Simulation summary

We ran r2SCAN+rVV10 on Hg2SnCl6 (P1) and found that its magnetic moment is 0.00 μ_B/atom.
When CaCu2Te2 (P-3m1) is calculated with hybrid DFT (HSE06), the calculated E_gap is 1.85 eV.
We ran r2SCAN+rVV10 on LuCuO2 (R-3m) and found that its E_form is -2.60 eV/atom.
When TiPN3 (Amm2) (ISPIN = 1) is calculated with DFT (r2SCAN), the E_form is -0.97 eV/atom.
When K2RhInH6 (Fm-3m) is calculated with DFT (r2SCAN), the electron effective mass for density of states calculations is 4.31 m0, the electron effective mass in the lightest direction is 0.26 m0, the electron effective mass in the heaviest direction is 0.26 m0, the splitting between the lowest and next conduction bands at the conduction band minimum is 1.10 eV, the hole density-of-states effective mass is 0.29 m0 and the lowest hole effective mass in any crystal direction is 0.08 m0.
When sulvanite-type Cu3VTe4 is calculated with DFT (r2SCAN) (remark: without LO-TO splitting), the maximum zone-center phonon frequency (no LO-TO splitting) is 293 cm-1.
When K2Cu2PTe (Pmmn) is calculated with r2SCAN+rVV10, the smallest principal plasma frequency ħω_p is 0.10 eV, the solar absorptance α_s (flat surface) is 60 %, the negative of the ratio of the real to the imaginary part of the permittivity at 633 nm is 0.00 and the reflectance at 633 nm is 7 %.
When Mg3Pd3Sn2Ge (Imm2) is calculated with DFT (r2SCAN), the magnetic moment is 0.00 μ_B/atom.
When MgAs2P2 (P21/c) is calculated with DFT (r2SCAN), the ρ is 3.64 g/cm^3, the formation energy with respect to competing phases is 37 meV atom⁻¹ and the cohesive energy is 3.16 eV/atom.
We ran DFT (r2SCAN) on PrNi2As2 (P4/nmm) and found that its atomic volume is 16.7 Å^3/atom.
When BaSr3Pd (Pm-3m) is calculated with DFT (r2SCAN), the magnetic moment is 0.07 μ_B/atom.
When Na4Cr2O8·3H2O (Fdd2) is calculated with DFT (r2SCAN) (remark: without LO-TO splitting), the maximum zone-center phonon frequency (no LO-TO splitting) is 3588 cm-1.
We ran DFT (r2SCAN) on Pt5Al3 (Pbam) and found that its atomic volume is 14.5 Å^3/atom.
We ran hybrid DFT (HSE06) on Nb2O5 (C2) and found that its calculated smallest direct gap is 3.90 eV and its ρ is 4.62 g/cm^3. In the lab, Nb2O5 (orthorhombic T-phase, Pbam) shows a band gap of 3.42 eV (powder, UV-vis spectroscopy). In the lab, Nb2O5 (phase not stated) shows a density of 4.46 g/cm³.
When Pa3Ni3Sn4 (I-43d) is calculated with DFT (r2SCAN), the atomic volume is 20.7 Å^3/atom.
When Ra2CuZn (R3m) is calculated with DFT (r2SCAN), the atomic volume is 40.4 Å^3/atom.
When PbCd2O4 (Pbam) is calculated with DFT (r2SCAN), the r2SCAN coherence fraction κ_C/(κ_P + κ_C) at 300 K is 8 %, the κ_L,max/κ_L,min at 300 K (r2SCAN, BTE) is 1.47, the smallest eigenvalue of the κ_L tensor at 300 K (r2SCAN-BTE) is 4.20 W/mK, the r2SCAN average phonon linewidth-to-frequency ratio at 300 K is 3.9 %, the largest principal value of the r2SCAN BTE lattice thermal conductivity tensor at 300 K is 6.18 W/mK and the Λ at κ_cum/κ_L = 0.5 (r2SCAN phonon BTE, 300 K) is 27.7 nm.
When LaTc2Ga2C (P4/mmm) is calculated with DFT (r2SCAN), the E_form is -0.47 eV/atom.
When MnFe7 (R-3m) is calculated with DFT (r2SCAN), the E_form is 0.06 eV/atom.
We ran DFT (PBEsol) on GaGeTe (R-3m) and found that its E_form is -0.21 eV/atom.
When rhombohedral CsGeCl3 (R3m) is calculated with hybrid DFT (HSE06), the static k value is 14.5.
We ran DFT (r2SCAN) on Sr2ZnTeO6 (C2/m) and found that its maximum eigenvalue of the hole effective-mass tensor is 3.43 m0, its vertical energy spacing from the valence band edge to the next band below is 0.09 eV, its smallest direct gap between the first and second conduction bands near the band edge is 3.98 eV, its minimum splitting between the top two valence bands near the VBM is 0.03 eV, its magnitude of the exchange splitting of the conduction band edge is 0.00 eV and its abs(E_v↑ − E_v↓) is 0.00 eV.
We ran r2SCAN+rVV10 on KCuZnS2 (I-4m2) and found that its static k value is 10.7.
We ran an independent-particle absorption spectrum (r2SCAN+rVV10, shifted to HSE06's gap) on SnNbCl7 (Cm) and found that its birefringence (λ = 589 nm) is 3.353, its 589 nm refractive index is 3.71 and its calculated offset of the absorption edge above E_g is 0.03 eV.
We ran DFT (r2SCAN) on Mg2Hg (P-62m) and found that its E_form is -0.23 eV/atom. When Mg2Hg (phase not stated) is measured, the formation enthalpy is -79.9 kJ/mol (298 K, Knudsen effusion mass spectrometry).
We ran phonons alone in r2SCAN, at 300 K on Li2Pt2H3 (Pmmm) and found that its electron λ_mfp (300 K, r2SCAN) is 29.8 nm.
When LiBaF3 (Pm-3m) is calculated with HSE06, on the structure from r2SCAN+rVV10, of the electrons alone, at long wavelengths, the n_HSE06 is 1.567 and the optical birefringence from the HSE06 hybrid functional is 0.000. In the lab, it shows a refractive index of 1.544 (powder, at 589 nm, grain immersion).
When Re3Os (P63/mmc) is calculated with DFT (r2SCAN), the E_form is -0.07 eV/atom.
When Hg2AuSbF6 (P-31m) is calculated with r2SCAN+rVV10, the smallest principal plasma frequency ħω_p is 0.09 eV, the solar absorptance α_s (flat surface) is 40 %, the negative of the ratio of the real to the imaginary part of the permittivity at 633 nm is 6.92 and the reflectance at 633 nm is 65 %.
When LiSbS2 (Fd-3m) is calculated with DFT (r2SCAN), the magnetic moment is 0.00 μ_B/atom.
We ran DFT (r2SCAN) on La5Mg (P-3m1) and found that its E_form is 0.02 eV/atom.
We ran DFT (r2SCAN) on Ti6PtTe (Pm-3) and found that its E_form is -0.55 eV/atom.